Simulation summary

[HSE06] CrGa2AlO6 [R3], neutral Al-on-Cr antisite, 40-atom cell: theoretical width of the largest electronic gap close to EF = 4.941 eV, theoretical occupied-unoccupied gap = 4.941 eV, net spin magnetic moment per cell = 9 μ_B, highest spin moment of any atom = 2.871 μ_B
[DD-r2SCANH] Zn4Hg2S3Se3 [P3m1]: theoretical width of the largest electronic gap close to EF = 1.750 eV, theoretical occupied-unoccupied gap = 1.750 eV
[r2SCAN] Ni2TiMgSb2 [I-42d]: theoretical width of the largest electronic gap close to EF = 0.442 eV, theoretical occupied-unoccupied gap = 0.442 eV; vs experiment: Ni2TiMgSb2 (alloy, F-43m): band gap 0.22 eV (thermal activation of electrical conductivity)
[HSE06] zinc metasilicate [R3m], In replacing Zn (In_Zn), 1 in 7: theoretical width of the largest electronic gap close to EF = 3.575 eV, theoretical occupied-unoccupied gap = 0.000 eV
[PBEsol] perovskite cadmium metastannate, Bi replacing Cd (Bi_Cd), 1 in 8: theoretical width of the largest electronic gap close to EF = 1.061 eV, theoretical occupied-unoccupied gap = 0.000 eV; vs experiment: undoped CdSnO3 (Pnma): optical gap 3.0 eV (at an unstated temperature)
[PBE0] SnTiS3Se [P3m1], neutral O interstitial (O_i), 36-atom cell: theoretical width of the largest electronic gap close to EF = 1.514 eV, theoretical occupied-unoccupied gap = 1.514 eV
[HSE06] MnTl2NaCl6 [I4/m], neutral vacancy on the Cl sublattice (V_Cl) (next to 1 Mn), 30-atom cell: theoretical width of the largest electronic gap close to EF = 1.865 eV, theoretical occupied-unoccupied gap = 0.954 eV, net spin magnetic moment per cell = 13 μ_B, highest spin moment of any atom = 4.487 μ_B
[r2SCAN+D3(BJ)] Sn7ZnO8 [Amm2], Cu substituting for Sn (site 2 of 5), 1 in 14: theoretical width of the largest electronic gap close to EF = 0.561 eV, theoretical occupied-unoccupied gap = 0.561 eV
[HSE06] ordered Sc0.25In0.25Al0.5N [R-3m]: theoretical width of the largest electronic gap close to EF = 2.556 eV, theoretical occupied-unoccupied gap = 2.556 eV
[r2SCAN+rVV10] IrCa4O6 [R-3c], Mn replacing Ir (Mn_Ir), 1 in 4: theoretical width of the largest electronic gap close to EF = 1.450 eV, theoretical occupied-unoccupied gap = 0.000 eV
[HSE06] Al2CaBa2As4 [P-1], Ge replacing Al (Ge_Al), 1 in 8: theoretical width of the largest electronic gap close to EF = 0.520 eV, theoretical occupied-unoccupied gap = 0.000 eV
[CAM-B3LYP] Ga5AlP5As [P3m1]: theoretical width of the largest electronic gap close to EF = 4.477 eV, theoretical occupied-unoccupied gap = 4.477 eV
[PBEsol] CaAgAsO4 [I-4], neutral Ag-on-As antisite, 28-atom cell: theoretical width of the largest electronic gap close to EF = 1.319 eV, theoretical occupied-unoccupied gap = 0.483 eV
[CAM-B3LYP] ordered MgGe0.5Si0.5N2 [Pmn21], Fe replacing Si (Fe_Si), 1 in 4 (remark: doubtful): theoretical width of the largest electronic gap close to EF = 4.294 eV
[r2SCAN] AuSr8As5 [I-4], neutral C interstitial (C_i), 28-atom cell: theoretical width of the largest electronic gap close to EF = 0.558 eV, theoretical occupied-unoccupied gap = 0.558 eV
[vdW-DF-cx] VCsS2O8 [P-3]: theoretical width of the largest electronic gap close to EF = 2.167 eV, theoretical occupied-unoccupied gap = 0.000 eV
[r2SCAN] PtAgRbF6 [P312], neutral O interstitial (O_i), 27-atom cell: theoretical width of the largest electronic gap close to EF = 2.190 eV, theoretical occupied-unoccupied gap = 2.190 eV
[HSE06] ordered MgS0.2Se0.8 [Immm], As replacing S (As_S), 1 in 7: theoretical width of the largest electronic gap close to EF = 1.400 eV, theoretical occupied-unoccupied gap = 1.003 eV, net spin magnetic moment per cell = 1 μ_B, highest spin moment of any atom = 0.436 μ_B
[TASK] stannite SnCdCu2Te4: theoretical width of the largest electronic gap close to EF = 0.885 eV, theoretical occupied-unoccupied gap = 0.379 eV
[HSE06] SnGe5Te6 [Cm]: theoretical width of the largest electronic gap close to EF = 0.744 eV, theoretical occupied-unoccupied gap = 0.744 eV
[rMS-RPBEl] CuBC4N4 [P-43m]: theoretical width of the largest electronic gap close to EF = 3.423 eV, theoretical occupied-unoccupied gap = 3.423 eV
[LDA (VWN)] SnPb3O6 [R-3]: theoretical width of the largest electronic gap close to EF = 0.853 eV, theoretical occupied-unoccupied gap = 0.853 eV
[HSE06] copper metasilicate [Pmma], Fe replacing Si (Fe_Si), 1 in 6 (remark: not the ground state; doubtful: the run may have ended in a false, metastable or unconverged electronic or spin state): theoretical width of the largest electronic gap close to EF = 2.171 eV, net spin magnetic moment per cell = 2 μ_B, highest spin moment of any atom = 3.956 μ_B; vs experiment: undoped CuSiO3 (dehydrated dioptase, R-3): band gap 3.52 eV (powder, 300 K, UV-VIS reflectance)
[vdW-DF-cx] Sc3InAl2N6 [P-3m1], neutral In-on-Al antisite, 48-atom cell: theoretical width of the largest electronic gap close to EF = 1.193 eV, theoretical occupied-unoccupied gap = 1.193 eV